First-principles data

## ScRh3 [Pm-3m, #221], (311) surface, 3.5 Å slab
HISS results
density of states within about 0.2 eV of the Fermi level: 0.391 states/eV per atom

## Cd6ZnSTe6 [P1], Al substituting for Cd (site 3 of 6), 1 in 12
r2SCAN results
lattice constant a: 4.541 Å
lattice constant b: 7.821 Å
lattice constant c: 13.51 Å
mean distance from the doped site to its 4 nearest neighbours: 2.667 Å
change in volume per atom: 0.004 %

## TaSi2 [P3112, #151], tungsten on the tantalum site (WTa), substituted fraction x = 1/9
PET-MAD-S 1.6 (machine-learned potential) results
substitution energy: 0.8 eV

## Ru2Ir3Zn [P4/mmm, #123]
r2SCAN+SOC results
volume: 14 Å³/atom

## wolframite-type MgMoO4, tellurium on the molybdenum site (TeMo), Te doping level: 25%
mBJ results
calculated widest gap near the Fermi level: 3.382 eV
calculated gap between filled and empty levels: 3.382 eV
expt.: undoped MgMoO4 (C2/m): band gap 4.97 eV (single crystal, optical absorption edge)

## Ta2NbRu3GeSi2 [Amm2, #38]
N12 results
formation energy: -0.7 eV/atom

## AgAl2Te4 [P-42m, #111], neutral silver vacancy defect (VAg), 28-atom simulation cell
optB88-vdW results
density of states within about 0.4 eV of the Fermi level: 0.218 states/eV per atom

## ceria (CeO2), neutral oxygen vacancy defect (VO), 48-site supercell, μ_O at the O-rich limit
HSE06 results
remark: doubtful: it includes the strain energy of another functional's geometry
formation energy: 4.4 eV

## Bi2Se2Te [Immm, #71], (100) surface, 10.6 Å slab
HSE12s results
electron affinity: 4.6 eV

## RbClF [I4/mmm, #139], (110) surface, 8.4 Å slab
r2SCAN results
electron affinity: 3.0 eV

## RuRh2Pt [I4/mmm, #139], (100) surface, 9.5 Å slab
HSE06 results
calculated band gap: 0.0 eV

## La5Ag4Al [P4/mmm, #123], thallium on the aluminum site (TlAl), substituted fraction x = 1/4
HSE06 results
density of states within about 0.4 eV of the Fermi level: 0.782 states/eV per atom

## ordered Cs1.5K0.5S [P-4m2, #115], barium on the cesium site (BaCs) (site 2 of 3), substituted fraction x = 1/12
r2SCAN results
lattice constant a: 5.688 Å
lattice constant c: 8.031 Å
mean distance from the doped site to its 4 nearest neighbours: 3.190 Å
change in volume per atom: 1.279 %

## Sc5PS4 [Immm, #71]
HISS results
calculated band gap: 0.0 eV

## ScAgZrS4 [Imma, #74], chlorine on the sulfur site (ClS) (next to 1 Ag, 2 Sc and 1 Zr), substituted fraction x = 1/16
r2SCAN results
calculated widest gap near the Fermi level: 0.999 eV
calculated gap between filled and empty levels: 0.000 eV

## RbAgS3, (001)-oriented slab, thickness ≈ 10 Å, indices referred to the ordered cell, Te substituted for the outermost S
PBEsol results
mean distance to the nearest neighbour: 2.444 Å
height between the outermost atoms: 10.36 Å
distance from a replaced site to the nearest atom of the rest of the film: 2.439 Å

## CaCo6As4 [P-6m2, #187], palladium on the cobalt site (PdCo) (11-fold site), substituted fraction x = 1/18
r2SCAN results
density of states within about 0.4 eV of the Fermi level: 0.662 states/eV per atom

## ordered Mg0.5Cd0.5Se0.25Te0.75 [C2, #5], neutral magnesium vacancy defect (VMg) (next to 1 Se and 3 Te), 32-atom simulation cell
r2SCAN results
remark: doubtful: the moment doesn't fit the electron count, so bands are partly filled on this k-mesh
net spin moment of the cell: 1.695 μB
largest spin moment on one atom: 0.306 μB

## SrNiO3 [Pnma, #62], (001) surface, 8.0 Å slab
r2SCAN results
surface energy: 1.0 J/m2

## D022 NbAl3, tin on the niobium site (SnNb), substituted fraction x = 1/9
PBEsol results
density of states within about 0.4 eV of the Fermi level: 0.303 states/eV per atom

## Y4AuCu2Zn [R-3m, #166], (10-10) surface, 7.1 Å slab
LDA results
work function: 3.4 eV

## ordered InP0.5As0.5 [Pmm2, #25], neutral indium vacancy defect (VIn) (site 3 of 5), 32-atom simulation cell
r2SCAN+D4 results
remark: doubtful
net spin moment of the cell: 0.915 μB

## U3Pt3Sn4 [I-43d]
TASK results
remark: not the ground state
density of states within about 0.4 eV of the Fermi level: 1.414 states/eV per atom
spin polarisation near the Fermi level: 41.44 %
largest spin moment on one atom: 2.369 μB

## ordered Ca3Ga0.5Al0.5 [I4/mmm, #139], (100) surface, 13.1 Å slab
vdW-DF-cx results
remark: doubtful: it includes the strain energy of another functional's geometry
surface energy: 0.8 J/m2